Crystal; Symmetry; Case; Method; Remark; Top optical phonon [cm-1]; observed
Sn2Ge3C; P3m1; +2.4% biaxial strain in the (10-10) plane; DFT-r2SCAN; without LO-TO splitting; 568; -
Mo1 Te8 Ti1 W2; Pmm2; -; rVV10; without LO-TO splitting; 256; -
C3 Nb1 Ta1 V2; R3m; -; PET-MAD-S 1.6 (machine-learned potential); without LO-TO splitting; 705; -
Al2 Co3 V1; P4/mmm; +2.4% uniaxial strain along [001]; DFT-HSE06; "doubtful: the run may have ended in a false, metastable or unconverged electronic or spin state; without LO-TO splitting"; 332; -
BaNiO2; Cmcm; +1.2% shear strain between [001] and [010]; rigid-ion Morse (force field); "doubtful: it relaxed to a cell whose proportions differ from the given one's by over 8%; without LO-TO splitting"; 620; -
Al1 As2 Ba1 O8; P-3m1; -; MACE-MPA-0 (machine-learned potential); without LO-TO splitting; 870; -
AgF (silver monofluoride); P6₃/mmc; -; DFT-PBEsol; without LO-TO splitting; 328; -
Ge1 Ni2 Pd1 Pt1 Si1; P4mm; -2.4% uniaxial strain along [110]; MACE-MPA-0 (machine-learned potential); without LO-TO splitting; 394; -
NbPtZn; P-6m2; -; DFT-PBEsol; without LO-TO splitting; 244; -
herzenbergite (stannous sulfide); -; -2.25% uniaxial strain along [010]; DFT-HSE06; without LO-TO splitting; 299; -
Heusler Co₂MnGa; -; -; DFT-r2SCAN; without LO-TO splitting; 276; Co2MnGa (Fm-3m): highest zone-centre phonon = 260 cm⁻¹ (film, room-temperature infrared reflectance and transmittance)
Ac1 Bi1 Rb2 S4; P2/m; at 2 GPa; DFT-PBEsol; without LO-TO splitting; 262; -